Simulation summary

crystal & space group & case & theory & remark & E_form [eV atom⁻¹] & observed \\
\hline
TiAg & No. 221 & - & DFT-HSE06 & - & 0.11 & TiAg (P4/nmm): formation enthalpy = -0.01658 eV/atom (powder, direct synthesis calorimetry) \\
Rh5GaP & No. 123 & - & DFT-PBEsol & - & -0.43 & - \\
Ni2In-type Mn2Sn & - & spins ferromagnetic & r²SCAN-L & doubtful: it includes the strain energy of another functional's geometry & 0.08 & - \\
Mg2LiCd3Cu2 & C222 & - & SevenNet-l3i5 (machine-learned potential) & - & -0.06 & - \\
CsGaCdCl6 & P312 & - & PBEsol+D3(BJ) & - & -1.45 & - \\
Mg4SSe2Te & No. 40 & - & BLYP & - & -1.37 & - \\
Ti2Rh2Co2ZnAl & No. 42 & - & DFT-PBEsol & - & -0.63 & - \\
TeSe & No. 1 & - & PET-OMAD-S (machine-learned potential) & - & -0.02 & - \\
Zr4TiCrN6 & No. 12 & - & DFT-PBEsol & - & -1.49 & - \\
WSn2Se6 & No. 187 & - & TM & doubtful: it includes the strain energy of another functional's geometry & -0.22 & - \\
Ba3P2O2Te6 & No. 164 & - & DFT-r2SCAN & - & -1.38 & - \\
Sc4CAs2 & No. 139 & - & WC & - & -1.06 & - \\
Pt10AlGaAs2 & No. 139 & - & DFT-PBEsol & - & -0.44 & - \\
AsSb & No. 12 & - & MACE-MPA-0 (machine-learned potential) & doubtful: it includes the strain energy of another functional's geometry & 0.02 & - \\
HfMo2N2 & No. 71 & - & PET-OMAD-S (machine-learned potential) & - & -0.81 & - \\
Sc5Ga4 & No. 12 & - & GAM & - & -0.51 & - \\
WAlCu & No. 107 & - & RPA@r²SCAN & - & 0.09 & - \\
Pb2Mg2SeTe3 & P-4m2 & - & DFT-PBEsol & - & -0.52 & - \\
InB6Sb7 & No. 146 & - & DFT (LDA) & - & 0.41 & - \\
ZrTi2Pt2NiGe3 & No. 1 & P1 order with 56% unlike pairs & r²SCAN+rVV10 & doubtful: it includes the strain energy of another functional's geometry & -0.91 & - \\
CdBeSSe & No. 160 & - & DFT-PBEsol & - & -0.65 & - \\
AlB4N5 & No. 82 & - & SevenNet-l3i5 (machine-learned potential) & - & -1.08 & - \\
U2Ta & No. 191 & - & DFT-HSE06 & - & -0.03 & - \\
BiVF6 & R-3 & - & DFT-r2SCAN & doubtful: it relaxed to a cell whose proportions differ from the given one's by over 8% & -2.90 & - \\
HgMg3Se3Te & No. 156 & - & PET-OMat-S (machine-learned potential) & - & -0.93 & - \\
PbFeC2O6 & No. 166 & - & DFT-HSE06 & doubtful: it includes the strain energy of another functional's geometry & -1.46 & - \\
TiCoIrCu & No. 93 & - & PET-OMat-S (machine-learned potential) & - & -0.30 & - \\
C6H4BCl3N2Te & No. 12 & - & r²SCAN+D3(BJ) & - & -0.26 & - \\
SrMg2Sb2O8 & R-3 & - & MACE-MPA-0 (machine-learned potential) & - & -2.10 & - \\
ordered TaW0.25Mo0.75 & No. 69 & - & MACE-MPA-0 (machine-learned potential) & - & -0.17 & - \\
SnSi6C3Ge4 & No. 160 & - & SOGGA & doubtful: it includes the strain energy of another functional's geometry & 0.34 & - \\
Ag2HgGeS4 & No. 121 & - & DFT-HSE06 & - & -0.30 & - \\